DFT results

Compound	Space group	System	Method	Result	measured
Cd3Hg2Zn3S8	P3m1	-	PBEsol+D3(BJ)	calculated smallest direct gap 0.590 eV	-
orthorhombic S	C2221	-1.5% biaxial strain in the (001) plane	DD-RSH-CAM	calculated smallest direct gap 3.455 eV	-
monoclinic ordered Ba1.5Sr0.5Ag2Se3	Cm	-	optPBE-vdW	calculated smallest direct gap 1.080 eV	-
trigonal HfPt2S4Se2	P-3m1	-	rev-vdW-DF2	calculated smallest direct gap 0.976 eV	-
rhombohedral ordered Cd0.5Zn0.5SnO3	R3	-	HSE06	calculated smallest direct gap 3.145 eV	-
tetragonal ordered BeMgS0.5Te1.5	P-4m2	-	HSE06	calculated smallest direct gap 2.649 eV	-
cubic LiNbOsSn	F-43m	-	HSE03	calculated smallest direct gap 1.776 eV; hole mass (harmonic mean over directions) 0.452 m_e	-
rhombohedral B2PSb	R3m	at 12 GPa	HSE06	calculated smallest direct gap 2.617 eV	-
CdPb3S3Se	R3m	-	sX-LDA	calculated smallest direct gap 0.824 eV	-
orthorhombic AgC2N3	Cmcm	-	HSE06+D3	calculated smallest direct gap 4.727 eV	-
MgZnS2	P-4m2	+2% biaxial strain in the (001) plane	DD-r2SCANH	calculated smallest direct gap 4.329 eV	-
orthorhombic InOCl	Pmmn	-	M06-2X	calculated smallest direct gap 7.385 eV	-
orthorhombic YTaN2O	Fmm2	on the lattice of LaTaN2O	B3PW91	calculated smallest direct gap 3.230 eV	unstrained YTaN2O (alloy, Pnma): band gap = 2.1 eV (diffuse reflectance)
monoclinic SrMgAsO4F	C2/c	on the lattice of CaMgAsO4F	HSE06	calculated smallest direct gap 6.582 eV	-
trigonal YGa4BN6	P3m1	-	HSE06	calculated smallest direct gap 2.790 eV	-
trigonal Sr3Hf2PbO9	P-3m1	on the lattice of Ba3Hf2PbO9	HSE06	calculated smallest direct gap 4.642 eV	-